| crystal | symmetry | method | remark | highest optical phonon frequency at Γ [cm^-1] | expt. |
|---|---|---|---|---|---|
| CsVOF4 | Pnma | r²SCAN | has imaginary modes; without LO-TO splitting | 1064 | highest zone-centre phonon = 1031 cm⁻¹ (Raman) |
| MgFeO(BO3) warwickite | - | r2SCAN+U | without LO-TO splitting | 1416 | - |
| CuCrTeO6 | P4_2nm | r²SCAN | without LO-TO splitting | 738 | - |
| Hg3O2Cl2 | P2_1/c | r²SCAN | without LO-TO splitting | 531 | - |
| Ca2CoPtO6 | P-1 | r2SCAN+U | has imaginary modes; without LO-TO splitting | 692 | - |
| (H3O)CdCl3 | Pnma | r2SCAN+rVV10 | without LO-TO splitting | 3223 | - |
| BaTiAs2 | Cmcm | r2SCAN+rVV10 | has imaginary modes; without LO-TO splitting | 325 | - |
| Sm3GaO6 | Cmc2_1 | r²SCAN | without LO-TO splitting | 661 | - |